DFT results

α-manganese(II) selenide by DFT (PBE) (remark: not the ground state) => volume per atom 19.6 Å³ per atom [expt.: volume 20.66 Å³/atom (diffraction)]